Task: estimate the r²SCAN result for Co$_{6}$CuTi$_{5}$ (Immm, no. 71) (+1.5% uniaxial strain along [001]).
Answer: mean atomic volume 12.4 Å³ per atom

Q: What does SCAN+rVV10 give for FePt2Ni (P2/m)?
A: The mean atomic volume is 13.2 Å³ per atom.

Q: What does WC give for BiKN$_{2}$ (Fd$\bar{3}$m, no. 227)?
A: The mean atomic volume is 27.5 Å³ per atom.

Task: estimate the MACE-MPA-0 (machine-learned potential) result for Cu$_{2}$Ta (Fd$\bar{3}$m, no. 227) (+0.8% biaxial strain in the (110) plane).
Answer: mean atomic volume 13.8 Å³ per atom

Q: What does Tersoff (force field) give for ordered Si$_{0.375}$Ge$_{0.625}$ (R3m, no. 160) (+1.5% biaxial strain in the (0001) plane)?
A: The mean atomic volume is 22.1 Å³ per atom.

Task: estimate the MS1 result for GeInTi$_{2}$ (P4/mmm, no. 123).
Answer: mean atomic volume 17.2 Å³ per atom

Task: estimate the PBEsol+D3(BJ) result for ordered Mg$_{0.5}$Cd$_{0.5}$Te$_{0.5}$Se$_{0.5}$ (P4/mmm, no. 123).
Answer: mean atomic volume 23.1 Å³ per atom

Task: estimate the r²SCAN result for CdS$_{4}$TiTl$_{2}$ (I$\bar{4}$2m, no. 121).
Answer: mean atomic volume 25.2 Å³ per atom

Task: estimate the GGA-PBEsol result for Mg$_{3}$Se$_{4}$Te$_{2}$Zn$_{3}$ (P3m1, no. 156).
Answer: mean atomic volume 26.2 Å³ per atom

Q: What does PET-OMat-S (machine-learned potential) give for Al$_{4}$Co$_{5}$Nb$_{2}$Ni (I4/mmm, no. 139)?
A: The mean atomic volume is 12.5 Å³ per atom.

Task: estimate the PET-MAD-S 1.6 (machine-learned potential) result for Y3GaAl3P7 (R3m).
Answer: mean atomic volume 24.8 Å³ per atom

Task: estimate the PET-OMat-S (machine-learned potential) result for CrNa$_{2}$O$_{4}$ (R$\bar{3}$, no. 148) (-0.5% biaxial strain in the (0001) plane).
Answer: mean atomic volume 16.2 Å³ per atom
In the lab, unstrained CrNa2O4 (Cmcm) shows a volume of 13.84 Å³/atom (diffraction).